According to DFT-PBEsol, rock-salt PbSe [Fm-3m] has a lattice constant a of 6.103 Å, a density of 8.362 g/cm³, a mean distance to the nearest neighbour of 3.051 Å, a shortest distance from Pb to its first shell of neighbours of 3.051 Å and a longest distance from Pb to its first shell of neighbours of 3.051 Å. Measurements on it find a = 6.13 Å (powder X-ray diffraction) and a density of 8.1 g/cm³ (clausthalite, 288 K). According to MS2, Mn2Sb2O5 [P-3m1] has a magnetic moment of 1.11 μB per atom.